Within r2SCAN+SOC, Al1 Li2 Pd6 Pt3 (C2/m, monoclinic) is found to have a formation energy of -0.42 eV per atom.
BaSrAg8Zn2 (P-6m2) was studied in optB86b-vdW, where its density of states within about 0.4 eV of the Fermi level equals 0.400 states/eV per atom.
A (100)-oriented surface of Ba1 Cu1 P1 S4 (I-4, tetragonal) (slab thickness = 16.9 Å) was studied in AM05 (remark: doubtful: it includes the strain energy of another functional's geometry), where its surface energy equals 0.14 J/m².
A (110)-oriented surface of Sc2 Ti1 Zn3 (P4/mmm, tetragonal) (slab thickness = 9.1 Å) was studied in vdW-DF-cx, where its density of states within about 0.2 eV of the Fermi level equals 1.292 states/eV per atom.
As measured, MnAlGe (P4/nmm) has a volume of 15.15 Å³/atom (diffraction). MnAlGe (I4mm) was studied in r2SCAN meta-GGA, where its volume equals 12.8 Å³ per atom.
A (010)-oriented surface of Mn1 Ni1 O6 Sc2 (P2_1/c, monoclinic) (slab thickness = 8.0 Å) was studied in r2SCAN meta-GGA (remark: not the ground state), where its computed band gap equals 1.01 eV.
A (010)-oriented surface of N6 Ta1 Ti5 (C2/m, monoclinic) (slab thickness = 13.5 Å) was studied in SevenNet-l3i5 (machine-learned potential), where its surface energy equals 2.42 J/m².
Within r2SCAN+SOC, a (10-10)-oriented surface of C8 La1 (P6/mmm, hexagonal) (slab thickness = 8.6 Å) is found to have a surface energy of 2.22 J/m².
A (100) film of RuIn3 (about 10 Å thick, with Tl for the outermost In) was studied in HSE06 hybrid DFT, where its net magnetic moment equals 0.16 μB per atom.
An Ag_Zn center in Ca1 Cu2 Zn2 (I4/mmm, tetragonal) (substitution level 1/10) was studied in r2SCAN meta-GGA, where its density of states within about 0.4 eV of the Fermi level equals 0.414 states/eV per atom.
Within r2SCAN meta-GGA, ScSeCl (Pmmn) (remark: doubtful) is found to have a hole mass (harmonic mean over directions) of 0.570 m_e.
A Pb_Se× center in Mg1 Pb1 S1 Se1 (P-6m2, hexagonal) (32-atom simulation cell) was studied in HSE06 hybrid DFT (remark: doubtful), where its computed widest gap near the Fermi level equals 0.252 eV, its net spin moment of the cell equals 0.500 μB and its largest spin moment on one atom equals 0.125 μB.
Within N12, a Pt_Pd center (site 4 of 5) in Cu1 Mn1 Pd14 (P4/mmm, tetragonal) (substitution level 1/28) is found to have a density of states within about 0.4 eV of the Fermi level of 1.410 states/eV per atom, a spin polarisation near the Fermi level of 3.60 %, a net spin moment of the cell of 11.47 μB and a largest spin moment on one atom of 3.796 μB.
Within SCAN, Nb1 Pt1 Se6 Sn2 Te2 (P-1, triclinic) is found to have a computed band gap of 0.00 eV.
A (001)-oriented surface of Ge6 Mo1 Nb2 (C222, orthorhombic) (slab thickness = 6.7 Å) was studied in DFT (PBEsol), where its computed band gap equals 0.00 eV.
A (100)-oriented surface of In1 Pt5 (C2/m, monoclinic) (slab thickness = 9.2 Å) was studied in HSE06 hybrid DFT, where its density of states within about 0.2 eV of the Fermi level equals 0.706 states/eV per atom.